Ag2NiCrF7 (Imma, orthorhombic) was studied in r2SCAN, where its magnetization M equals 0.46 μ_B/atom.
Cs2IrCl6 (Fm-3m, cubic) was studied in PW91, where its magnetization M equals 0.11 μ_B/atom.
A sheet of VS2 was studied in PBEsol, where its magnetization M equals 0.24 μ_B/atom.
Within mBJ, La2FeCoO6 (P-1) (+3% uniaxial strain along [100]) is found to have a magnetization M of 0.50 μ_B/atom.
EuPtCu12 (Fm-3c) was studied in PBE+U, where its magnetization M equals 0.00 μ_B/atom.
Cs2KCrF7 (P4/mbm) was studied in r2SCAN, where its magnetization M equals 0.18 μ_B/atom.
NdOBr (Cmme, orthorhombic) was studied in HSE06, where its magnetization M equals 0.00 μ_B/atom.
K6Mn7O14 (R-3, rhombohedral) was studied in PBE+U, where its magnetization M equals 1.00 μ_B/atom.
LiCr2O4 (Fd-3m) was studied in PBEsol, where its magnetization M equals 0.71 μ_B/atom.
Li4Fe4As3Bi (P4mm, tetragonal) (spin-polarized, FM) was studied in PBEsol, where its magnetization M equals 0.12 μ_B/atom.
TiPS3 (R-3) (-1% biaxial strain in the (0001) plane) was studied in PBE+D3(BJ), where its magnetization M equals 0.13 μ_B/atom.
Within LDA+U, GdNi5 (P6/mmm, hexagonal) (uniaxial strain ε = -3% along [11-20]) is found to have a magnetization M of 1.00 μ_B/atom. When unstrained GdNi5 (CaCu5 type, P6/mmm) is measured, the saturation moment per atom is 1.02 μB (1.4 K).
Within PBEsol, Hf2WTiO8 (Cmm2, orthorhombic) is found to have a magnetization M of 0.17 μ_B/atom.
cubic perovskite NdAlO3 (Pm-3m) (on the lattice of GdAlO3) was studied in PBE, where its magnetization M equals 0.60 μ_B/atom.
Within PBE+U, Gd3CuSnS7 (P6_3, hexagonal) is found to have a magnetization M of 1.75 μ_B/atom.
Within r2SCAN, CaTi2S4 (Imma, orthorhombic) is found to have a magnetization M of 0.29 μ_B/atom.
Within optB86b-vdW, Fe4RhCo3 (P4/mmm, tetragonal) (under 9 GPa) is found to have a magnetization M of 2.13 μ_B/atom.
rock salt CeP was studied in LDA, where its magnetization M equals 0.47 μ_B/atom.
O'3-NaNiO2 (C2/m, monoclinic) (-1.2% (001) biaxial strain) was studied in LDA, where its magnetization M equals 0.25 μ_B/atom.
Ni3Sb (Fm-3m, cubic) (using the Ni3Al cell parameters) was studied in r2SCAN, where its magnetization M equals 0.00 μ_B/atom.
Within PBEsol, B2 VFe is found to have a magnetization M of 0.38 μ_B/atom. Measurements on VFe (Pm-3m) find a saturation moment per atom of 0.41 μB (saturation magnetisation).
Within PBEsol, AgCrWS4 (P2/m) is found to have a magnetization M of 0.22 μ_B/atom.
Within LDA, Cd5MnSe2Te4 (Cm, monoclinic) is found to have a magnetization M of 0.42 μ_B/atom.
Within PBE+U, Ni2HfO4 (P21) is found to have a magnetization M of 0.00 μ_B/atom.